At the PBE0+SOC level, CsCuSe (Cmcm) shows a bulk modulus of 14 GPa.

According to DFT (LDA), trigonal Sn3SSe5 (P3m1, no. 156) has a calculated band gap of 0.28 eV. Experiment gives Sn3SSe5 (alloy, P-3m1) an optical gap of 1.41 eV (300 K, piezoreflectance).

According to hybrid DFT (HSE06), monoclinic Ga2Al3O8 (C2/m, no. 12) (remark: without LO-TO splitting) has a top optical phonon of 788 cm⁻¹.

At the DFT (PBEsol) level, TaNb2C2 (R-3m) shows a resistivity times mean free path, ρλ (in the basal plane) of 14.86 10⁻¹⁶ Ω m², a resistivity times mean free path, ρλ (along c) of 9.911 10⁻¹⁶ Ω m², a Poisson's ratio (Hill average) of 0.272, a longitudinal speed of sound in a polycrystal of 6.675 km/s, a transverse speed of sound in a polycrystal of 3.738 km/s and an elastic Debye temperature of 531.8 K.

At the optB88-vdW level, LuAsO4 (I41/a) shows a calculated band gap of 3.38 eV.

According to PET-MAD-S 1.6 (machine-learned potential), cubic SrTiF6 (Fm-3m, no. 225) has a volume of 19.7 Å³ per atom.

According to DFT (r2SCAN), monoclinic ordered CuInTe1.5S0.5 (C2, no. 5) has a calculated smallest direct gap of 0.400 eV.

According to rVV10, monoclinic TiPtSTe3 (Pm, no. 6) has an energy of formation of -0.61 eV per atom.

According to PBEsol+D3(BJ), orthorhombic InGaAlAs3 (Pmm2, no. 25) (remark: doubtful: it includes the strain energy of another functional's geometry) has an energy of formation of -0.23 eV per atom.

According to AM05, beta1-Ni3Si has a volume of 10.3 Å³ per atom.

At the DFT (PBEsol) level, orthorhombic Ti2HfN3 (Immm, no. 71) shows a density of states within about 0.2 eV of the Fermi level of 0.400 states/eV per atom, a shear modulus (Hill average) of 180.4 GPa, a Young's modulus (Hill average) of 446.7 GPa, a Drude plasma energy (mean over directions) of 7.113 eV, a resistivity times mean free path, ρλ (mean over directions) of 7.183 10⁻¹⁶ Ω m² and a Poisson's ratio (Hill average) of 0.238.

At the DFT (PBEsol) level, cubic YAu2In (Fm-3m, no. 225) (at the lattice parameters of ZrAu2In) shows a calculated band gap of 0.00 eV.

At the PET-MAD-S 1.6 (machine-learned potential) level, Cs2NaRhCl6 (Fm-3m) shows a longitudinal speed of sound in a polycrystal of 3.514 km/s, a transverse speed of sound in a polycrystal of 2.061 km/s and an elastic Debye temperature of 226.3 K.

At the DFT (r2SCAN) level, tetragonal Mn3Co4Ge (I4/mmm, no. 139) (under biaxial strain of +0.8% in the (100) plane) (remark: without LO-TO splitting) shows a top optical phonon of 303 cm⁻¹.

According to DFT (r2SCAN), rhombohedral TlAlPAs (R3m, no. 160) (remark: without LO-TO splitting) has a top optical phonon of 431 cm⁻¹.

According to DFT (LDA), Fe3Al (Fm-3m) has a density of states within about 0.2 eV of the Fermi level of 1.018 states/eV per atom, a mean Fermi velocity of 2.166 10⁵ m/s, a spin polarisation near the Fermi level of -34.63 % and a largest spin moment on one atom of 2.345 μB. As measured, it has an ordered moment of 2.14 μB (D03, for Fe, the other Fe site, not Fe1).

At the PET-OMat-S (machine-learned potential) level, trigonal Lu2O2Te (P-3m1, no. 164) (+1% biaxial (10-10) strain at constant perpendicular cell length) shows an energy relative to the unstrained cell of 2.936 meV/atom and a mean in-plane stress, positive in tension of 2.507 GPa.

According to PET-MAD-S 1.6 (machine-learned potential), cubic Li4HF3 (Pm-3m, no. 221) has a lowest optical phonon at the zone centre (negative if imaginary) of 253.5 cm⁻¹.

According to DFT (PBEsol), trigonal Pd2PtIn3 (P-3m1, no. 164) has a bulk modulus of 141 GPa.

According to rVV10, rhombohedral SnTeH2 (R-3m, no. 166) has a lowest optical phonon at the zone centre (negative if imaginary) of -391.7 cm⁻¹.

At the DFT (r2SCAN) level, monoclinic Y6C3Se2S (C2/m, no. 12) (under biaxial strain of +1% in the (001) plane) shows a lowest optical phonon at the zone centre (negative if imaginary) of 117.5 cm⁻¹.

At the DFT (PBEsol) level, AlBAs2 (P-4m2) (+1% biaxial strain in the (001) plane) shows an energy relative to the unstrained cell of 1.864 meV/atom and a mean in-plane stress, positive in tension of 1.647 GPa.

According to SCAN0, triclinic ordered AlSeBr0.25Cl0.25I0.5 (P1, no. 1) (at the lattice parameters of Al4Te4BrClI2) has a calculated smallest direct gap of 3.744 eV.

According to DFT (r2SCAN), tetragonal ordered Sn0.75Ge0.25O2 (P-4m2, no. 115) (pressure: 2.5 GPa) has a calculated band gap of 1.83 eV.